Simulation summary

Formula	Symmetry	Functional	Volume per atom [Å3/atom]	experiment
ordered Sn0.6Si0.4	Imma	DFT (r2SCAN)	28.6	-
Al4Se3SCl4	P3m1	r2SCAN+D3(BJ)	25.0	-
CsZnAs	C2/m	PET-OMat-S (machine-learned potential)	34.4	-
Ni3Fe	P4/mmm	DFT (PBEsol)	10.6	Ni3Fe (Pm-3m): volume = 11.14 Å³/atom (diffraction)
ZrPtPd2	Cmcm	DFT (PBEsol)	15.8	-
ZrRuCo4	F-43m	DFT (PBEsol)	12.4	-
Sr2Te3Se3	Cm	DFT (PBEsol)	27.5	-
Rb3NbSe3Te	Cmc21	PET-OMAD-S+D3(BJ) (machine-learned potential)	33.8	-
Nb2VW9	Immm	r2SCAN+SOC	16.0	-
Co4Pt3Pd2Ni	P4/mmm	DFT (PBEsol)	12.8	-
Ba4PdAu3	Pmm2	MACE-MPA-0 (machine-learned potential)	34.0	-
ordered Zr0.25Ti0.75SSe	Cm	rVV10	22.2	-
Sc2CrO6	I-42m	PET-MAD-S 1.6 (machine-learned potential)	11.6	-
AgInSTe	Cc	PET-OMat-S+D3(BJ) (machine-learned potential)	28.4	-
CaAl2O4	P21/m	hybrid DFT (HSE06)	10.3	CaAl2O4 (P21/c): volume = 12.76 Å³/atom (diffraction)
ordered MgGa0.5Al1.5O4	R3m	MACE-MPA-0 (machine-learned potential)	9.9	-